* Li5PS in P4/mmm, C substituting for P, 1 in 8: SOGGA calculated largest energy gap near the Fermi level 1.031 eV, calculated ε(lowest unoccupied) − ε(highest occupied) 0.000 eV
* lithium niobate-type magnesium titanate, germanium on the magnesium site (GeMg), sublattice concentration 1/8: HSE06 calculated largest energy gap near the Fermi level 2.651 eV, calculated ε(lowest unoccupied) − ε(highest occupied) 2.651 eV [experimental value: undoped MgTiO3 (R-3): band gap 3.7 eV (298 K)]
* AsCd6S2Se5Zn2 in P3m1, pair in the far arrangement: PBEsol (remark: doubtful) calculated largest energy gap near the Fermi level 0.202 eV
* Cl2PdSe6 in P21/c, arsenic on the selenium site (AsSe) (site 1 of 3), sublattice concentration 1/24: r2SCAN calculated largest energy gap near the Fermi level 0.757 eV, calculated ε(lowest unoccupied) − ε(highest occupied) 0.757 eV
* Al2GaP2Sb in Cm: HISS calculated largest energy gap near the Fermi level 1.864 eV, calculated ε(lowest unoccupied) − ε(highest occupied) 1.864 eV
* Cd3Se2Te2Zn in Pm, sulfur on the selenium site (SSe) (next to 3 Cd and 1 Zn), sublattice concentration 1/8: DD-RSH-CAM calculated largest energy gap near the Fermi level 1.692 eV, calculated ε(lowest unoccupied) − ε(highest occupied) 1.692 eV
* germanium diselenide (GeSe2) in I-42d, bismuth on the selenium site (BiSe), sublattice concentration 1/32: r2SCAN calculated largest energy gap near the Fermi level 0.878 eV, calculated ε(lowest unoccupied) − ε(highest occupied) 0.878 eV [experimental value: undoped GeSe2 (amorphous): optical gap 2.2 eV (optical absorption)]
* Cd5Se3Te2 in Cm, S substituting for Te (site 1 of 2), 1 in 6: HISS calculated largest energy gap near the Fermi level 1.296 eV, calculated ε(lowest unoccupied) − ε(highest occupied) 1.296 eV [experimental value: CdSe0.6Te0.4 (hexagonal, P63mc): band gap 1.55 eV (film, optical absorption)]
* wurtzstannite Cu2GeMnS4: HISS calculated largest energy gap near the Fermi level 2.277 eV, calculated ε(lowest unoccupied) − ε(highest occupied) 2.277 eV, maximum spin magnetic moment on a single atom 4.479 μ_B [experimental value: band gap 2.21 eV (orthorhombic wurtz-stannite, powder, diffuse reflectance UV-vis-NIR), ordered moment 4.3 μB (for Mn, neutron diffraction)]
* C7GeSi8 in Amm2: HSE06 calculated largest energy gap near the Fermi level 0.626 eV, calculated ε(lowest unoccupied) − ε(highest occupied) 0.626 eV
* MgGeN2 in I-42d, S substituting for N, 1 in 20: HSE06 calculated largest energy gap near the Fermi level 3.569 eV, calculated ε(lowest unoccupied) − ε(highest occupied) 0.000 eV [experimental value: MgGeN2 (Pna21): band gap 4.28 eV (film, optical transmittance)]
* Cd8S5SeTe2 in Pmm2, phosphorus on the tellurium site (PTe), sublattice concentration 1/4: r2SCAN+D4 (remark: doubtful: the moment doesn't fit the electron count, so bands are partly filled on this k-mesh) calculated largest energy gap near the Fermi level 0.704 eV, calculated ε(lowest unoccupied) − ε(highest occupied) 0.000 eV
* Mo2Nb2O11 in R-3m: r2SCAN+D3(BJ) calculated largest energy gap near the Fermi level 2.641 eV, calculated ε(lowest unoccupied) − ε(highest occupied) 2.641 eV
* H6K2NaRh in P-3m1: GW (G0W0@r2SCAN) calculated largest energy gap near the Fermi level 4.836 eV, calculated ε(lowest unoccupied) − ε(highest occupied) 4.836 eV
* Mg6MnO8 in Fm-3m, neutral oxygen self-interstitial (O_i), calculated in a cell of 30 atoms: DD-RSH-CAM calculated largest energy gap near the Fermi level 4.986 eV, calculated ε(lowest unoccupied) − ε(highest occupied) 4.986 eV, total magnetization of the cell 6 μ_B, maximum spin magnetic moment on a single atom 2.975 μ_B
* Cl6Cs2TiTl in R-3, neutral vacant cesium site (VCs), calculated in a cell of 30 atoms: HSE06 (remark: doubtful) calculated largest energy gap near the Fermi level 1.151 eV
* rhombohedral AlBiO3 in R3c, nickel on the bismuth site (NiBi), sublattice concentration 1/8: HSE06 calculated largest energy gap near the Fermi level 4.004 eV, calculated ε(lowest unoccupied) − ε(highest occupied) 0.000 eV, total magnetization of the cell 3 μ_B, maximum spin magnetic moment on a single atom 1.713 μ_B
* MgO2 in Pa-3, Pd substituting for Mg, 1 in 16: HISS calculated largest energy gap near the Fermi level 4.614 eV, calculated ε(lowest unoccupied) − ε(highest occupied) 4.614 eV, total magnetization of the cell 2 μ_B, maximum spin magnetic moment on a single atom 1.469 μ_B [experimental value: MgO2 (Pa-3): optical gap 4.41 eV (nanostructure, UV-Vis absorption)]
* HgZn2SeTe2 in I-4m2: PBE0@PBE calculated largest energy gap near the Fermi level 1.671 eV, calculated ε(lowest unoccupied) − ε(highest occupied) 1.671 eV
* O12Ru2Y5 in C2/m: HSE06 calculated largest energy gap near the Fermi level 1.836 eV, calculated ε(lowest unoccupied) − ε(highest occupied) 1.836 eV, maximum spin magnetic moment on a single atom 1.558 μ_B
* As7In8P in Amm2: HISS calculated largest energy gap near the Fermi level 0.928 eV, calculated ε(lowest unoccupied) − ε(highest occupied) 0.928 eV
* BiSb3SeTe5, lead on the antimony site (PbSb) (site 2 of 3) in a sheet, sublattice concentration 1/6: PBEsol calculated largest energy gap near the Fermi level 0.628 eV, calculated ε(lowest unoccupied) − ε(highest occupied) 0.000 eV
* Cd2SeTe in Pmc21, sulfur on the selenium site (SSe), sublattice concentration 1/8: HISS calculated largest energy gap near the Fermi level 1.787 eV, calculated ε(lowest unoccupied) − ε(highest occupied) 1.787 eV
* Pb2STe in Pmc21, Bi substituting for Pb (6-fold site), 1 in 16: HSE06 calculated largest energy gap near the Fermi level 0.210 eV, calculated ε(lowest unoccupied) − ε(highest occupied) 0.000 eV
* dilead molybdate (Pb2MoO5) in C2/m, tungsten on the molybdenum site (WMo), dopant: W, 25%: LC-ωPBE (remark: doubtful: differences from other cells or methods may come from unequal k-meshes, smearings or other settings) calculated largest energy gap near the Fermi level 8.885 eV, calculated ε(lowest unoccupied) − ε(highest occupied) 8.885 eV [experimental value: undoped Pb2MoO5 (C2/m): band gap 4.25 eV (single crystal, optical absorption edge)]
* Cs2H6InNa in Fm-3m, barium on the cesium site (BaCs), sublattice concentration 1/8: HSE06 calculated largest energy gap near the Fermi level 2.033 eV, calculated ε(lowest unoccupied) − ε(highest occupied) 0.000 eV
* B20 ruthenium monosilicide, yttrium on the ruthenium site (YRu), sublattice concentration 1/16: HSE06 calculated largest energy gap near the Fermi level 0.307 eV, calculated ε(lowest unoccupied) − ε(highest occupied) 0.000 eV [experimental value: undoped RuSi (P213): band gap 0.26 eV (electrical transport)]
* AsGa3P2 in Cc, neutral arsenic on the phosphorus site (AsP) (site 1 of 2), calculated in a cell of 36 atoms: HSE06 calculated largest energy gap near the Fermi level 2.114 eV, calculated ε(lowest unoccupied) − ε(highest occupied) 2.114 eV
* AgCl6Cs2Lu in Fm-3m: mTASK calculated largest energy gap near the Fermi level 5.499 eV, calculated ε(lowest unoccupied) − ε(highest occupied) 5.499 eV
* HgZn3S4 in R3m: HSE06 calculated largest energy gap near the Fermi level 1.339 eV, calculated ε(lowest unoccupied) − ε(highest occupied) 1.339 eV
* Ba3OSb2 in Pbam, tellurium on the antimony site (TeSb) (site 2 of 2), sublattice concentration 1/16: r2SCAN calculated largest energy gap near the Fermi level 0.405 eV, calculated ε(lowest unoccupied) − ε(highest occupied) 0.000 eV
* germanium (Ge) in P-3m1: HSE06 calculated largest energy gap near the Fermi level 0.394 eV, calculated ε(lowest unoccupied) − ε(highest occupied) 0.394 eV